First-principles data

| crystal | space group | system | functional | remark | result | expt. |
|---|---|---|---|---|---|---|
| Tm6SeO12 | R-3 | - | HSE06 hybrid DFT | - | volume 12.5 Å³/atom | - |
| Co₇ZnB₄ | Cmmm, No. 65 | - | r2SCAN meta-GGA | - | bulk modulus 248 GPa | - |
| LuY6SbSe7 | F-43m | - | r²SCAN, for the best-conducting or the mean polarisation | above a zero of ε1 at 1.79 eV that is too damped to count | energy of the lowest plasmon for the best-conducting or the mean polarisation 16.70 eV | - |
| HfBeGe | P63/mmc | (10-12) surface | r2SCAN meta-GGA | - | surface energy 1.73 J/m2 | - |
| β-gallium(II) selenide | P6₃/mmc, No. 194 | - | HSE06+D3 | - | calculated least direct gap 1.82 eV; calculated band gap with spin-orbit coupling 1.73 eV; density 5.21 g/cm³; energy above competing phases -84 meV/atom | smallest direct gap = 1.97 eV (powder, diffuse reflectance), band gap = 2.0 eV, density = 5.03 g/cm³ (hexagonal) |
| LaTaO4 | P21/c | - | r2SCAN meta-GGA | - | energy of formation -3.48 eV/atom | - |
| CaSO₄ (calcium sulphate) | I4₁/amd, No. 141 | (100) surface plane | r2SCAN meta-GGA | - | surface energy 0.39 J/m2 | - |
| HfTiN₂ | I4₁/amd, No. 141 | - | r2SCAN meta-GGA | - | density 9.91 g/cm³; energy above competing phases 39 meV/atom; cohesive energy 7.05 eV/atom; states at Fermi level 0.38 per eV per atom | - |
| AlSiP | P3m1, No. 156 | - | r²SCAN+rVV10 | - | net moment 0.00 μB/atom | - |
| Ti₃ON | R-3, No. 148 | compare: mixture | DFT-LDA | - | volume in LDA 10.60 Å³ per atom; formation energy in LDA -2.145 eV per atom | - |
| BaTaNbSe₄ | Pbcm, No. 57 | - | HSE06 hybrid DFT | - | calculated band gap 1.01 eV | - |
| Tm4As3S3 | P4mm | - | r2SCAN meta-GGA | 4f moments left out | net moment 0.00 μB/atom | - |
| BaNd₂BeO₅ | I4/mcm, No. 140 | - | r2SCAN meta-GGA | - | shear modulus 85 GPa; Young's modulus 214 GPa | - |
| MgNb₂O₆ (magnesium niobate) | R3, No. 146 | - | HSE06 hybrid DFT | - | calculated band gap 4.93 eV | MgNb2O6 (Pbcn): optical gap = 4.2 eV (single crystal, 15 K, optical absorption edge) |
| Fe₄B₆O₁₃ | I-42m, No. 121 | temperature: 300 | r²SCAN+U | without scattering by spins | lattice thermal conductivity in its best direction at 300 K by the Boltzmann equation in r2SCAN+U 4.42 W/(m K); mean lattice thermal conductivity with one isotope of each element at 300 K by the Boltzmann equation in r2SCAN+U 4.41 W/(m K); lattice thermal conductivity along a at 300 K by the Boltzmann equation in r2SCAN+U 4.42 W/(m K); lattice thermal conductivity along b at 300 K by the Boltzmann equation in r2SCAN+U 4.42 W/(m K); lattice thermal conductivity along c at 300 K by the Boltzmann equation in r2SCAN+U 4.25 W/(m K) | - |
| ZrNbO₃N | P2₁/c, No. 14 | gap: G0W0, wavelength: 589, thickness: 500 | G₀W₀@r²SCAN | - | calculated band gap by G0W0 to which the spectrum is moved 3.11 eV | - |